Calculated properties

Mo2CoB2 in Immm by DFT-r2SCAN -> elastic shear modulus 211 GPa, elastic modulus 521 GPa
trigonal Mn2GeI6 in No. 162 by r²SCAN+U+rVV10 -> elastic shear modulus 10 GPa, elastic modulus 26 GPa
tetragonal Al4Fe3Mn in No. 123 by DFT-r2SCAN -> elastic shear modulus 72 GPa, elastic modulus 181 GPa
tetragonal Ga2FeSe4 in No. 111 by DFT-r2SCAN -> elastic shear modulus 26 GPa, elastic modulus 67 GPa
tetragonal Pt5TiSb in No. 123 by DFT-r2SCAN -> elastic shear modulus 59 GPa, elastic modulus 161 GPa
orthorhombic TiRb2O3 in No. 64 by r²SCAN+rVV10 -> elastic shear modulus 16 GPa, elastic modulus 43 GPa
aragonite-type SrCO3 by r²SCAN+rVV10 -> elastic shear modulus 34 GPa, elastic modulus 89 GPa; vs experiment: shear modulus = 31 GPa (Brillouin scattering)
orthorhombic LiVO5As in No. 62 by r²SCAN+U -> elastic shear modulus 49 GPa, elastic modulus 126 GPa
skutterudite RhAs3 by DFT-r2SCAN -> elastic shear modulus 84 GPa, elastic modulus 207 GPa
TaTc in Pm-3m by DFT-r2SCAN -> elastic shear modulus 142 GPa, elastic modulus 364 GPa
trigonal Pb2BaBr6 in No. 162 by r²SCAN+rVV10 -> elastic shear modulus 6 GPa, elastic modulus 15 GPa
triclinic TlAg7P8O28 in No. 1 by DFT-r2SCAN -> elastic shear modulus 30 GPa, elastic modulus 81 GPa
monoclinic Nd5SiTe5 in No. 12 by DFT-r2SCAN -> elastic shear modulus 30 GPa, elastic modulus 75 GPa
monoclinic Ag2TeO3 in No. 14 by DFT-r2SCAN -> elastic shear modulus 8 GPa, elastic modulus 23 GPa
Ba15VGe16Si16 in P1 by DFT-r2SCAN -> elastic shear modulus 31 GPa, elastic modulus 77 GPa
tetragonal In5CuS8 in No. 111 by DFT-r2SCAN -> elastic shear modulus 19 GPa, elastic modulus 48 GPa
tetragonal Mg6BaGe2 in No. 123 by DFT-r2SCAN -> elastic shear modulus 34 GPa, elastic modulus 82 GPa
trigonal Cd3Au2 in No. 164 by DFT-r2SCAN -> elastic shear modulus 17 GPa, elastic modulus 48 GPa
Ba5As2O2 in C2/m by r²SCAN+rVV10 -> elastic shear modulus 19 GPa, elastic modulus 48 GPa
ZnIn2GeN4 in Pc by r²SCAN+rVV10 -> elastic shear modulus 73 GPa, elastic modulus 192 GPa
Tl3AsSe3 in R3m by DFT-r2SCAN -> elastic shear modulus 5 GPa, elastic modulus 14 GPa
Ag2TeSe in Cm by r²SCAN+rVV10 -> elastic shear modulus 10 GPa, elastic modulus 29 GPa
Cr3Ir in Pm-3n by DFT-r2SCAN -> elastic shear modulus 108 GPa, elastic modulus 266 GPa
tetragonal GaInMgS4 in No. 82 by DFT-r2SCAN -> elastic shear modulus 21 GPa, elastic modulus 53 GPa
tetragonal perovskite SnTiO3 in No. 99 by DFT-r2SCAN -> elastic shear modulus 41 GPa, elastic modulus 103 GPa
Heusler InAg2Sc by DFT-r2SCAN -> elastic shear modulus 29 GPa, elastic modulus 78 GPa
orthorhombic Ag2GeTeS2 in No. 44 by DFT-r2SCAN -> elastic shear modulus 14 GPa, elastic modulus 38 GPa
orthorhombic SnNb in No. 62 by DFT-r2SCAN -> elastic shear modulus 38 GPa, elastic modulus 103 GPa
monoclinic Al18In17VP36 in No. 6 by DFT-PBEsol -> elastic shear modulus 37 GPa, elastic modulus 96 GPa
Cu7Au in Fm-3m by r²SCAN+rVV10 -> elastic shear modulus 57 GPa, elastic modulus 154 GPa
KHTeOF4 in P21 by r²SCAN+rVV10 -> elastic shear modulus 9 GPa, elastic modulus 24 GPa
monoclinic Ti6Sr2O11N2 in No. 8 by DFT-r2SCAN -> elastic shear modulus 68 GPa, elastic modulus 177 GPa